First-principles data

Formula	Space group	observed	Functional	Volume [Å³ per atom]
InAlN2	R3m	-	PET-OMAD-S (machine-learned potential)	12.9
NbW2ReS8	Pmm2	-	rev-vdW-DF2	17.9
SeS2	C2	-	PBE+D3(BJ)	23.7
L12 ScIn3	-	volume 22.18 Å³/atom (diffraction)	DFT-PBEsol	22.1
Ga4PAs2Sb	P-42m	-	DFT-PBEsol	23.4
niobium tetrachloride	C2/m	volume 24.57 Å³/atom (diffraction)	DFT (LDA)	22.4
Bi2Te2S	R3m	Bi2Te2S (R-3m): volume 32.29 Å³/atom (diffraction)	SevenNet-l3i5+D3(BJ) (machine-learned potential)	30.1
perovskite gadolinium scandate	-	volume 12.47 Å³/atom (diffraction)	DFT-PBEsol	12.3
Bi3SbS2Te2Se2	Cm	-	r²SCAN+rVV10	29.8
Ta2NbCr3N6	P31m	-	PET-OMat-S (machine-learned potential)	12.0
magnesium plumbide	P-3m1	Mg2Pb (Fm-3m): volume 26.62 Å³/atom (diffraction)	EAM (force field)	25.3
Mo3WO12	Im-3m	-	CHGNet 0.3.0 (machine-learned potential)	14.3
Ge3Si	R3m	-	DFT (LDA)	21.6
cubic antiperovskite potassium auride oxide	-	volume 28.78 Å³/atom (diffraction)	DFT (LDA)	26.0
Hf3SiO8	P-43m	-	DFT-PBEsol	10.2
In3Ga2N5	Cm	-	DFT-PBEsol	13.7